| crystal | symmetry | measured | method | result |
|---|---|---|---|---|
| AlSrZn | P-6m2, #187 | - | r²SCAN | wavelength of the reflectance dip 480 nm; R at the reflectance dip 26 % |
| AlBiPd2 | P4/mmm, #123 | - | r²SCAN | plasma energy ħω_p 6.22 eV; Fermi-surface rms average of vF 8.38 ×10⁵ m/s; electrical resistivity times electron MFP 11.7 ×10⁻¹⁶ Ω m²; plasma frequency along the direction where it is lowest 4.95 eV; largest principal plasma frequency 6.77 eV; figure of merit ρλ along the optimal transport axis 10.7 ×10⁻¹⁶ Ω m² |
| Au3Ba3Zn2 | Cmcm, #63 | - | r²SCAN | minimum gold–zinc bond distance d_min 2.66 Å; minimum barium–gold bond distance d_min 3.31 Å; minimum barium–zinc bond distance d_min 3.43 Å |
| Ce5P6Sr | C2/m, #12 | - | r²SCAN+rVV10 | Js 0.15 T; spin polarization at the Fermi level 95 % |
| Au3BaBi | C2/m, #12 | - | r²SCAN+rVV10 | intensity reflection coefficient at 450 nm 48 %; intensity reflection coefficient at 550 nm 52 %; intensity reflection coefficient at 633 nm 57 %; intensity reflection coefficient at 650 nm 58 % |
| Br2Cl4In2U | C2/m, #12 | - | r²SCAN+U | magnetic moment per atom 0.2 μ_B/atom |
| ordered Ga0.25Al0.75N | P-43m, #215 | Ga0.25Al0.75N (alloy, wurtzite, P63mc): band gap 5.25 eV (film, 300 K, deep-UV photoluminescence); Ga0.25Al0.75N (alloy, P63mc): band gap 5.2 eV (film, doped, 295 K, photoluminescence) | GW (G0W0@r²SCAN) | computed direct band gap 5.31 eV; quasiparticle renormalization factor Z at the VBM 0.79; quasiparticle weight at the conduction band minimum 0.84; computed E_gap with SO coupling 5.29 eV; computed minimum vertical band gap in the presence of SOC 5.29 eV |
| Cl9Rb3Ru2 | P6_3/mmc, #194 | - | r²SCAN+rVV10 shifted to the HSE06 gap | long-wavelength refractive index 2.02; electronic dielectric constant 4.09; refractive index at 589 nm 1.80; optical birefringence (λ → ∞) 0.266; Δn(589 nm) 0.219; direct absorption onset at α = 1 μm⁻¹ 1.84 eV |
| AgBi2In3 | Cmcm, #63 | - | r²SCAN+rVV10 | electronic DOS at the Fermi energy 0.36 per eV per atom |
| BH3Se | Pmc2_1, #26 | - | r²SCAN + SOC | valence-band spin splitting 48 meV; CB spin splitting 0.00 meV |
| AlAu3Ga4Y2 | P-4m2, #115 | - | r²SCAN | unscreened plasma energy of the conduction electrons 4.99 eV; minimum Drude plasma frequency over polarization directions 4.20 eV; first (lowest) plasmon energy 13.95 eV; −ε1/ε2 at 633 nm 0.05; solar absorptance αs (opaque) 42 %; T_vis of a 10 nm film 24 % |
| CaIrO8Zr2 | Cmmm, #65 | - | r²SCAN | mean atoms-in-molecules (AIM) basin volume for Ca 11.2 Å^3; mean atoms-in-molecules (AIM) basin volume for Zr 10.5 Å^3; mean atoms-in-molecules (AIM) basin volume for Ir 10.6 Å^3; mean atoms-in-molecules (AIM) basin volume for O 13.8 Å^3 |